{"formula": "Nb4TiZrN6", "sg": "C2", "case": "at 9 GPa", "xc": "GGA-PBEsol", "electronic DOS in a window of about ±0.4 eV centered on the Fermi energy [states/eV per atom]": 0.390}
{"formula": "Ge3SiO8", "sg": "C2/m", "case": "-2.4% uniaxial strain along [100]", "xc": "GW (G0W0@PBE)", "calculated direct band gap [eV]": 4.721}
{"formula": "zinc-blende GaSb", "sg": "F-43m", "case": "+2% uniaxial strain along [111]", "xc": "GGA-PBE", "lowest zone-centre optic mode frequency (negative when imaginary) [cm⁻¹]": 206.2}
{"formula": "Zr3N2O3", "sg": "Cmc2_1", "xc": "GGA-PBEsol", "unit-cell edge length a [Å]": 3.954, "unit cell dimension b [Å]": 10.70, "unit cell dimension c [Å]": 10.73, "mass density [g/cc]": 5.118, "mean nearest-neighbour distance [Å]": 2.072, "shortest O–neighbor distance in the first coordination shell [Å]": 2.046}
{"formula": "GaInNSb", "sg": "P3m1", "case": "-2% biaxial strain in the (0001) plane", "xc": "LAK", "remark": "doubtful", "mean carrier speed at the Fermi energy [10⁵ m/s]": 4.991}
{"formula": "Al7As4Sb3", "sg": "R3m", "case": "+1% biaxial strain in the (0001) plane, other dimensions held", "xc": "optB88-vdW", "calculated direct band gap [eV]": 0.422}
{"formula": "VSnS4", "sg": "P-3m1", "xc": "GGA-PBE", "remark": "doubtful: it includes the strain energy of another functional's geometry", "ΔEf [eV per atom]": -0.52}
{"formula": "AlZn", "sg": "R-3m", "xc": "PET-OMAD-S (machine-learned potential)", "volume per atom [Å³ per atom]": 15.3}
{"formula": "PtRh", "sg": "R-3m", "xc": "r²SCAN", "electronic DOS in a window of about ±0.2 eV centered on the Fermi energy [states/eV per atom]": 1.542, "mean carrier speed at the Fermi energy [10⁵ m/s]": 4.631}
{"formula": "AlB3N3Sb", "sg": "Pmm2", "xc": "r²SCAN+D3(BJ)", "remark": "doubtful: it includes the strain energy of another functional's geometry", "ΔEf [eV per atom]": -0.23}
{"formula": "NbVCN", "sg": "P3m1", "case": "+1.5% biaxial strain in the (11-20) plane", "xc": "GGA-PBE", "electronic DOS in a window of about ±0.2 eV centered on the Fermi energy [states/eV per atom]": 0.528, "mean carrier speed at the Fermi energy [10⁵ m/s]": 3.369, "energy relative to the unstrained structure [meV atom⁻¹]": 8.389, "average in-plane stress (tensile positive) [GPa]": 8.987}
{"formula": "Sn2NiCu3Ag2", "sg": "Pm", "xc": "GGA-PBE", "unit-cell edge length a [Å]": 5.025, "unit cell dimension b [Å]": 4.460, "unit cell dimension c [Å]": 5.696, "mass density [g/cc]": 9.145, "mean nearest-neighbour distance [Å]": 2.658, "conventional unit cell angle β [degrees]": 92.27}
{"formula": "Mn6Fe3GeSi2", "sg": "P-3m1", "case": "-2.25% biaxial strain in the (0001) plane", "xc": "LAK", "magnetic moment per atom [μB/atom]": 1.91}
{"formula": "Pd2Si", "sg": "Fm-3m", "case": "+1% biaxial strain in the (001) plane", "xc": "BLYP", "calculated band-gap energy [eV]": 0.00, "experimental value": "unstrained Pd2Si (P-62m): band gap = 0 eV (a metal, no gap)"}
{"formula": "TiZrPb2O6", "sg": "P4mm", "case": "+1.2% biaxial strain in the (001) plane", "xc": "r²SCAN", "unit-cell edge length a [Å]": 4.062, "unit cell dimension c [Å]": 8.328, "mass density [g/cc]": 7.848, "mean nearest-neighbour distance [Å]": 2.082, "shortest O–neighbor distance in the first coordination shell [Å]": 1.780, "longest O bond length in the first coordination shell [Å]": 2.161}
{"formula": "wolframite-type WMgO4", "sg": "P2/c", "case": "+0.8% biaxial strain in the (100) plane", "xc": "AM05", "volume per atom [Å³ per atom]": 11.2, "experimental value": "unstrained WMgO4 (P2/c): volume = 11.00 Å³/atom (diffraction)"}